First-principles data

formula; space group; system; method; remark; result; measured
C15 YRh2; -; -; DFT-PBE; -; electronic density of states near the Fermi level (within about 0.4 eV) 0.740 states/eV per atom; -
TiNbC; P3m1; neutral Nb monovacancy (VNb), 27-atom supercell, elemental reference states; PET-OMat-S (machine-learned potential); -; energy of formation 4.20 eV; -
VNbO4(100); Imm2; 3.9 Å thick layer; DFT-PBEsol; -; electron affinity (EA) 4.00 eV; -
BaSn2; P-3m1; -; DFT-PBEsol; -; "a-axis length 4.681 Å; lattice constant c 5.420 Å"; a = 4.655 Å (EuGe2-type hexagonal (hP3), powder X-ray diffraction)
HfMoN2; P-6m2; Na at the Hf position (NaHf), 1 in every 9 substituted; DFT-r2SCAN; -; electronic density of states near the Fermi level (within about 0.4 eV) 0.279 states/eV per atom; -
SnGe2SeTe2; P3m1; neutral Ge vacancy (3-fold site), 24-atom cell, from the pure elements; DFT-PBEsol; doubtful: it includes the strain energy of another functional's geometry; energy of formation 0.81 eV; -
Si4Ge3C; P-43m; -; PET-OMAD-S (machine-learned potential); -; "transverse wave speed cT in a polycrystalline solid 3.527 km s⁻¹; Debye temperature derived from elastic moduli 447.6 K"; -
TaNbO5; Pmc21; -; HSEsol; -; "computed largest Eg near the Fermi energy 4.080 eV; computed occupied-unoccupied gap 4.080 eV"; -
InGaAlP3(11-20); P3m1; 4.0 Å thick layer; HSE03; -; ionisation energy 6.00 eV; -
ordered Zr0.5Ti0.5Si2(110); F222; 4.3 Å thick layer; optB88-vdW; doubtful; work function Φ 3.87 eV; -
CoAu3; Pm-3m; -; DFT-PBE; not the ground state; K0 137 GPa; -
PtAg3Cu4(11-20); R3m; 4.1 Å thick layer; DFT-PBEsol; doubtful; electronic density of states near the Fermi level (within about 0.2 eV) 0.434 states/eV per atom; -
RbAuS(100); Cmcm; 6.6 Å thick layer; PW91; doubtful: it includes the strain energy of another functional's geometry; surface energy 0.14 J/m2; -
LiMnF3; R-3; -; DFT-r2SCAN; -; "a-axis length 5.226 Å; lattice constant c 13.88 Å"; -
Na2PdC2; P-3m1; Rh at the Pd position (RhPd), 1 in every 6 substituted; DFT-r2SCAN; -; "a-axis length 4.450 Å; lattice constant c 5.234 Å; average of the 2 shortest interatomic distances from the doping site 1.979 Å; atomic volume change ΔΩ/Ω0 0.479 %"; -
HfGeO4; I41/a; (001) surface, 10.6 Å film; DFT-PBE; -; electron affinity (EA) 4.07 eV; -